{"compound": "C20H8F2Mn2O8S2", "space_group": "P-1", "method": "LDA", "E_f [eV per atom]": -0.45}
{"compound": "AuSi4P2", "space_group": "C2/m", "method": "PET-OMat-S (machine-learned potential)", "cell volume per atom [Å3/atom]": 18.0}
{"compound": "Sc5PdSi4", "space_group": "P4/mmm", "method": "r2SCAN", "cell volume per atom [Å3/atom]": 17.9}
{"compound": "ordered Zr0.8Ti0.2O", "space_group": "C2/m", "method": "PBEsol", "average DOS within approximately ±0.2 eV of the Fermi level [states/eV per atom]": 0.393}
{"compound": "In2 S1 Te2", "space_group": "Imm2", "method": "HSE06", "calculated bandgap energy [eV]": 1.90}
{"compound": "O8 V2 W1", "space_group": "P1", "system": "ordered, space group Cm, 20% unlike pairs", "method": "PET-OMat-S (machine-learned potential)", "cell volume per atom [Å3/atom]": 13.3}
{"compound": "N1 P1 V3", "space_group": "I4/mcm", "method": "MACE-MPA-0 (machine-learned potential)", "remark": "without LO-TO splitting", "highest Γ-point phonon frequency [cm^-1]": 593}
{"compound": "Ag3 Au1 Zn1", "space_group": "Cm", "system": "ordered, space group Cm, 100% unlike pairs", "method": "PET-MAD-S 1.6 (machine-learned potential)", "cell volume per atom [Å3/atom]": 16.8}
{"compound": "Bi1 La4 S7", "space_group": "P-4m2", "system": "pressure: 3 GPa", "method": "LDA", "cell volume per atom [Å3/atom]": 21.8}
{"compound": "BaIrRhO6", "space_group": "P-31c", "method": "PBEsol", "cell volume per atom [Å3/atom]": 14.7}
{"compound": "I1 Ni1 O6 Rb1", "space_group": "P312", "method": "PBEsol", "E_f [eV per atom]": -0.87}
{"compound": "Ir1 Pt2 Si3 Ti3", "space_group": "P3m1", "method": "MACE-MPA-0 (machine-learned potential)", "remark": "without LO-TO splitting", "highest Γ-point phonon frequency [cm^-1]": 288}
{"compound": "C2 Cr3 Ga1", "space_group": "P63/mmc", "system": "-0.5% uniaxial strain parallel to [11-20]", "method": "PBEsol", "average DOS within approximately ±0.4 eV of the Fermi level [states/eV per atom]": 0.986, "spin polarization around the Fermi energy [%]": 7.92, "maximum site-projected spin moment [μ_B]": 0.649, "strain energy [meV atom⁻¹]": 0.227, "uniaxial stress (tension positive) [GPa]": -1.419}
{"compound": "Co6 Pd1 Ru1", "space_group": "Pmm2", "method": "PET-OMat-S (machine-learned potential)", "VRH shear modulus G [GPa]": 94.91, "E_VRH [GPa]": 243.2, "isotropic Poisson ratio (VRH)": 0.281, "longitudinal sound speed in the polycrystalline material [km s⁻¹]": 5.653, "polycrystalline shear wave velocity [km s⁻¹]": 3.120, "θ_D^el [K]": 452.8}
{"compound": "Ba1 Li4 Sb2", "space_group": "R-3m", "system": "+4.5% [0001]/[11-20] shear strain", "method": "HSE06", "calculated direct band gap [eV]": 1.659, "median energy of optical excitations [eV]": 3.897}
{"compound": "Ca2 Pt6 Si1", "space_group": "C2/m", "method": "HISS", "calculated bandgap energy [eV]": 0.00}
{"compound": "Ag1 Cu2 Se4 Zr1", "space_group": "I-42m", "method": "SevenNet-l3i5 (machine-learned potential)", "cell volume per atom [Å3/atom]": 24.8}
{"compound": "FeSi2", "space_group": "Cmce", "system": "at 2 GPa", "method": "r2SCAN", "cell volume per atom [Å3/atom]": 12.1, "observed": "FeSi2 (Cmce) at ambient pressure: volume 12.54 Å³/atom (diffraction)"}
{"compound": "ZrTaSe2Te2", "space_group": "P-3m1", "system": "at 1 GPa", "method": "OFR2", "average DOS within approximately ±0.2 eV of the Fermi level [states/eV per atom]": 0.477}
{"compound": "1T-ZrSe2", "method": "r2SCAN+D3(BJ)", "bulk modulus K [GPa]": 35}
{"compound": "Ir2 Mg2 Ti1 Zn2 Zr1", "space_group": "P-4m2", "method": "r2SCAN+SOC", "cell volume per atom [Å3/atom]": 16.0}
{"compound": "Au1 In1 Pd4", "space_group": "Cmmm", "method": "r2SCAN", "cell volume per atom [Å3/atom]": 16.1}
{"compound": "Nb3 Si2", "space_group": "P4/mbm", "method": "SG4", "average DOS within approximately ±0.2 eV of the Fermi level [states/eV per atom]": 0.695, "VRH shear modulus G [GPa]": 122.5, "E_VRH [GPa]": 307.2, "second-order elastic constant C11 [GPa]": 371.2, "second-order elastic constant C12 [GPa]": 138.8, "second-order elastic constant C13 [GPa]": 137.2}
{"compound": "C1 Ge1 Y3", "space_group": "Pm-3m", "method": "PET-OMat-S (machine-learned potential)", "wavenumber of the lowest-lying optical phonon at the Brillouin zone centre (negative if imaginary) [cm^-1]": 88.02}